Formula  Symmetry  System  Method  Remark  Result  measured
ordered Ta0.5Nb0.5B  Amm2  uniaxial [100] strain of +2%  PET-MAD-S 1.6 (machine-learned potential)  -  E_strained − E_unstrained 6.018 meV per atom; uniaxial tensile stress (negative in compression) 8.405 GPa  -
ordered Sn0.75Ge0.25O  C2/m  -  rev-vdW-DF2  -  calculated band-gap energy 1.65 eV  -
ordered Sc0.5In0.5N  R-3m  +2.4% biaxial strain in (0001), no Poisson relaxation  PBEsol  -  mean in-plane stress (negative in compression) 10.68 GPa  -
CaNb2O6  P42/mnm  -2.4% biaxial strain in the (001) plane  r2SCAN  doubtful  E_strained − E_unstrained 15.75 meV per atom  -
Bi-IV  -  (100) plane strained biaxially by -1.5%  PBEsol  -  cell parameter a 11.44 Å; lattice parameter b 6.514 Å; length of lattice vector c 6.522 Å; ρ 11.42 g/cm3; mean NN distance 3.293 Å; shortest Bi nearest-neighbour distance 3.241 Å  Bi (Cmce): a = 4.53, c = 4.87 Å (film, 1 layer, 295 K, STM, on the paper's own axes); unstrained Bi (R-3m): density 9750 kg/m³ (at STP)
Eu3ReB7  Cmcm  -  PBE+U  -  net spin moment 1.87 μB/atom  -
rock-salt YS  Fm-3m  -  PBE  -  cell volume per atom 21.1 A^3/atom  volume 20.65 Å³/atom (diffraction)
double perovskite Na2LiAlH6  -  uniaxial [110] strain of -2%  PBEsol  without LO-TO splitting  highest Γ-point phonon frequency 1665 cm-1  -
ordered HfSe0.5Te1.5  P3m1  constrained to the Mo2SeTe3 lattice  r²SCAN+rVV10  -  mean NN distance 2.755 Å; mean distance between the hafnium site and the 6 closest atoms 2.778 Å  -
Co3NiCu3Zn  P-6m2  -  PBEsol  -  calculated band-gap energy 0.00 eV  -
3R-NbS2  R3m  -  vdW-DF-cx  -  cell volume per atom 18.8 A^3/atom  -
ordered Ga1.5Al0.5O3  Cm  (001) plane strained biaxially by -0.8%  GFN1-xTB (tight binding)  -  E_strained − E_unstrained 1.098 meV per atom; mean in-plane stress (negative in compression) -2.011 GPa  -